DFT results

Experiment gives HfO2 (P21/c) a bulk modulus of 195 GPa (X-ray diffraction under pressure).
Q: What does r²SCAN give for monoclinic hafnium oxide?
A: The bulk modulus is 206 GPa.

Task: estimate the r²SCAN result for Mn<sub>5</sub>AgF<sub>12</sub> [Cmmm].
Answer: net magnetic moment 1.33 μB/atom